{"formula": "Sc-Ni-Cu compound ScNi4Cu", "sg": "F-43m, #216", "case": "neutral Cu antisite on the Ni site, 24-atom cell", "xc": "HSE03", "electronic DOS in a window of about ±0.4 eV centered on the Fermi energy [states/eV per atom]": 0.569}
{"formula": "Y-Ag-In compound Y3Ag2In", "sg": "P4/mmm, #123", "xc": "SevenNet-l3i5 (machine-learned potential)", "mean atomic volume [Å³/atom]": 25.3}
{"formula": "LaYSbO4I", "sg": "I4/mmm, #139", "xc": "BLYP", "remark": "doubtful: it includes the strain energy of another functional's geometry", "enthalpy of formation [eV atom⁻¹]": -2.62}
{"formula": "Pd-Ag-Hg compound Pd4AgHg2", "sg": "Immm, #71", "xc": "PBEsol", "incompressibility [GPa]": 157}
{"formula": "niobium molybdenum germanide Nb2MoGe6", "sg": "C222, #21", "case": "(001) surface, 6.7 Å film", "xc": "HSE06", "calculated electronic band gap [eV]": 0.00}
{"formula": "gold silver indium antimonide Au2AgInSb", "sg": "P3m1, #156", "xc": "HSE06", "calculated electronic band gap [eV]": 0.00}
{"formula": "BaPb3", "sg": "R-3m", "case": "(0001) surface, 14.3 Å film", "xc": "HSE12s", "calculated electronic band gap [eV]": 0.00, "observed": "bulk BaPb3 (R-3m): band gap = 0 eV (a metal, no gap)"}
{"formula": "ruthenium nitride RuN2", "sg": "Pnnm, #58", "case": "substitutional Li impurity at the Ru site, 1 in 8", "xc": "HSE06", "electronic DOS in a window of about ±0.4 eV centered on the Fermi energy [states/eV per atom]": 0.211}
{"formula": "copper zinc fluoride CuZnF5", "sg": "C2/c, #15", "case": "neutral vacancy on the F sublattice (site 3 of 3), 28-atom cell, from the pure elements", "xc": "PBEsol", "remark": "not the ground state", "ΔEf [eV]": 1.40}
{"formula": "Sc-Hf-Mn compound ScHf2Mn9", "sg": "C2/m, #12", "case": "neutral Mn antisite on the Hf site, 36-atom cell, from the pure elements", "xc": "PBEsol", "remark": "doubtful: it relaxed to a cell whose proportions differ from the given one's by over 8%", "ΔEf [eV]": 1.17}
{"formula": "Y7Ni2Te2", "sg": "Imm2", "xc": "r2SCAN", "mean atomic volume [Å³/atom]": 26.6}
{"formula": "palladium tin arsenide Pd8SnAs2", "sg": "P-1, #2", "case": "substitutional Au impurity at the Pd site (13-fold site), 1 in 24", "xc": "PBEsol", "ΔE_sub [eV]": 0.41}
{"formula": "orthorhombic LaGaO3", "sg": "Pnma", "case": "S substituting for O (site 2 of 2), 1 in 24", "xc": "HSE06", "calculated width of the largest electronic gap close to EF [eV]": 4.535, "calculated ε(lowest unoccupied) − ε(highest occupied) [eV]": 4.535, "observed": "undoped LaGaO3 (Pnma): band gap = 4.4 eV"}
{"formula": "CaCuO2", "sg": "P4/mmm", "case": "Zr substituting for Ca, 1 in 8", "xc": "r2SCAN", "electronic DOS in a window of about ±0.4 eV centered on the Fermi energy [states/eV per atom]": 0.159}
{"formula": "MnC6N6H8O2", "sg": "C2/m, #12", "case": "neutral vacancy on the O sublattice, 46-atom cell", "xc": "HSE06", "calculated width of the largest electronic gap close to EF [eV]": 4.670, "calculated ε(lowest unoccupied) − ε(highest occupied) [eV]": 4.670, "net magnetic moment of the simulation cell (spin only) [Bohr magnetons]": 10, "maximum spin magnetic moment on a single atom [Bohr magnetons]": 4.579}
{"formula": "titanium copper oxide Ti3Cu2O", "sg": "P4132, #213", "case": "(001) surface, 5.0 Å film", "xc": "HSE06", "calculated electronic band gap [eV]": 0.00}